{"compound": "trigonal ordered W0.5Mo0.5N", "space_group": "No. 156", "system": "biaxial ε∥ = +2%, (0001) plane", "method": "PBE", "calculated Eg [eV]": 0.0}
{"compound": "Al2YScO6", "space_group": "P3m1", "method": "MACE-MPA-0 (machine-learned potential)", "lowest optical phonon frequency at Γ (imaginary shown as negative) [cm^-1]": -163.9}
{"compound": "cubic Pt", "space_group": "No. 225", "expt.": "volume 15.09 Å³/atom (diffraction)", "method": "GFN1-xTB (tight binding)", "mean atomic volume [A^3/atom]": 17}
{"compound": "monoclinic AlIn5P6", "space_group": "No. 8", "method": "PBEsol", "cell length a [Å]": 17.88, "b lattice parameter [Å]": 4.109, "cell parameter along the c axis [Å]": 8.220, "density [g/cm³]": 4.448, "average nearest-neighbor distance [Å]": 2.482, "conventional-cell β [°]": 103.3}
{"compound": "Cd3ZnS4", "space_group": "P-43m", "system": "on the lattice of Cd3ZnSe4", "method": "PBEsol+D3(BJ)", "Voigt–Reuss–Hill shear modulus [GPa]": 22.12, "Hill Young's modulus EH [GPa]": 55.13, "elastic tensor component C11 [GPa]": 54.87, "elastic tensor component C12 [GPa]": 26.93, "elastic tensor component C44 [GPa]": 30.09}
{"compound": "orthorhombic HfTeO4", "space_group": "No. 65", "method": "RPBE", "orientationally averaged effective hole mass (harmonic average) [m₀]": 2.805}
{"compound": "anatase-type ZrO2", "system": "-1.5% [001] uniaxial strain", "method": "PBEsol", "average strain perpendicular to the loading direction [%]": 0.485}
{"compound": "rhombohedral SnTiCd2O6", "space_group": "No. 146", "system": "biaxial ε∥ = -1%, (0001) plane", "method": "r²SCAN", "orientationally averaged effective hole mass (harmonic average) [m₀]": 1.268, "strain energy [meV per atom]": 2.594, "average in-plane normal stress (+ tensile, − compressive) [GPa]": -3.207}
{"compound": "orthorhombic ordered GeS0.5Se0.5", "space_group": "No. 31", "system": "uniaxial [100] strain of -1.5%, laterally clamped", "method": "rev-vdW-DF2", "strain energy [meV per atom]": 1.478, "σ (uniaxial, tension positive) [GPa]": -1.407}
{"compound": "Ge", "space_group": "Ia-3", "method": "TPSS", "density of electronic states g(E) within roughly 0.2 eV on either side of the Fermi level [states/eV per atom]": 0.199}
{"compound": "trigonal Mn2CoFe3", "space_group": "No. 156", "method": "PET-OMat-S (machine-learned potential)", "mean atomic volume [A^3/atom]": 10}
{"compound": "Ge2PbC3", "system": "sheet, +4.8% biaxial strain in its plane", "method": "RPBE", "calculated Eg [eV]": 0.0}
{"compound": "cubic FeNaCs2F6", "space_group": "No. 225", "expt.": "volume 16.68 Å³/atom (diffraction)", "method": "CHGNet 0.3.0 (machine-learned potential)", "mean atomic volume [A^3/atom]": 18}
{"compound": "cubic HfO2", "space_group": "No. 225", "expt.": "volume 11.15 Å³/atom (diffraction)", "method": "revPBE", "mean atomic volume [A^3/atom]": 11}
{"compound": "TeSe", "space_group": "Imma", "method": "PET-MAD-S 1.6 (machine-learned potential)", "mean atomic volume [A^3/atom]": 28}
{"compound": "MnFe2", "space_group": "P-3m1", "system": "-0.75% biaxial strain in the (10-10) plane", "method": "PBE", "magnetization M [μB per atom]": 1.7}